DFT results

Measurements on GeO2 (P42/mnm) find a volume of 9.26 Å³/atom (diffraction). Within DFT (PBEsol), argutite (germanium dioxide) (started as rutile) is found to have a volume of 9.4 Å³ per atom. As measured, unstrained KLaS2 (R-3m) has a volume of 28.79 Å³/atom (300 K, diffraction). Within DFT (PBEsol), potassium lanthanum sulfide (KLaS2) (R-3m) (+3% biaxial strain in the (0001) plane) is found to have a volume of 29.1 Å³ per atom. intermetallic CaCu5 (P6/mmm) was studied in DFT (PBE), where its volume equals 15.3 Å³ per atom. When ZrN (Fm-3m) at ambient pressure is measured, the volume is 11.99 Å³/atom (diffraction). Within SevenNet-l3i5 (machine-learned potential), rock-salt zirconium nitride (Fm-3m) (at 5 GPa) is found to have a volume of 12.0 Å³ per atom. Measurements on LuPt3 (Pm-3m) find a volume of 16.33 Å³/atom (diffraction). L12 LuPt3 (Pm-3m) was studied in DFT (PBE), where its volume equals 17.0 Å³ per atom. Within DFT (PBEsol), intermetallic RuCu2Al (F-43m) is found to have a volume of 12.5 Å³ per atom. When unstrained InP (F-43m) is measured, the volume is 25.03 Å³/atom (diffraction). indium phosphide (InP) (+1% biaxial strain in the (110) plane) was studied in MACE-MPA-0 (machine-learned potential), where its volume equals 27.0 Å³ per atom. Within PBE+D3(BJ), ordered ZnS0.5Se0.5 (P3m1) (-0.5% biaxial strain in the (0001) plane) is found to have a volume of 20.8 Å³ per atom.